Computed values

Formula; Symmetry; System; Method; Remark; Result; observed
monoclinic RuSbAs; No. 14; (010) slab, 16.1 Å thick film; DFT-r2SCAN; -; "average nearest-neighbor distance 2.501 Å; slab thickness between the outermost nuclei 14.87 Å; closest atom–atom distance 2.348 Å"; -
tetragonal MoNi2Al; No. 123; (110) slab, 5.7 Å thick film; DFT (LDA); -; DOS within ~0.2 eV of E_F 0.841 states/eV per atom; -
hexagonal LaRu2Ga3; No. 191; -; TM; -; DOS within ~0.4 eV of E_F 0.802 states/eV per atom; -
rhombohedral CsIBr2; No. 166; -; vdW-DF3-opt1; -; bulk modulus B_0 14 GPa; -
Fe3Ge; Cmcm; -; PET-OMat-S (machine-learned potential); -; V/N 12 Å³ per atom; Fe3Ge (P63/mmc): volume 12.21 Å³/atom (diffraction)
cubic MgIr2In; No. 225; (110) slab, 4.5 Å thick film; DFT-r2SCAN; -; work function φ 3.7 eV; -
Ti3CrRu4; P4/mmm; neutral Cr vacancy, 32-atom cell; DFT-PBEsol; -; "DOS within ~0.4 eV of E_F 0.570 states/eV per atom; near-E_F spin polarization 11.46 %; max. atomic spin moment m_s 1.786 Bohr magnetons"; -
hexagonal CrIr; No. 187; -; DFT-HSE06; -; "DOS within ~0.2 eV of E_F 0.685 states/eV per atom; mean Fermi speed 5.277 10⁵ m/s"; -
Zn2GeSiN4; I-42m; neutral Si vacancy, 40-atom cell; WC; -; "total magnetization of the cell 3.999 Bohr magnetons; max. atomic spin moment m_s 0.258 Bohr magnetons"; -
tetragonal MgSc2Ni; No. 123; (110) slab, 9.0 Å thick film; HSE12s; -; work function φ 3.3 eV; -
rhombohedral TiCrC; No. 160; (11-20) slab, 10.3 Å thick film; DFT-r2SCAN; -; surface energy γ 2.9 J m⁻²; -
trigonal Sc2C; No. 164; substitutional Pb on the Sc site, on 1 of 18 sublattice sites; DFT (LDA); doubtful: it includes the strain energy of another functional's geometry; substitution energy 1.5 eV; -